Computed values

Stillinger-Weber (force field) gives ordered Hg0.5Zn0.5S (P6_3mc) a volume of 22.3 Å³/atom.

PBEsol predicts that ScTiCu2 (P4/mmm) ((001) biaxial strain, ε = -3.6%) has a volume of 14.9 Å³/atom.

Measurements on unstrained Ti (P63/mmc) find a volume of 17.64 Å³/atom (diffraction). MEAM (force field) gives omega-phase Ti ((10-10) biaxial strain, ε = +3%) a volume of 18.1 Å³/atom.

PBEsol predicts that ordered Hf0.25Ti0.75O2 (Cmmm) has a volume of 10.9 Å³/atom.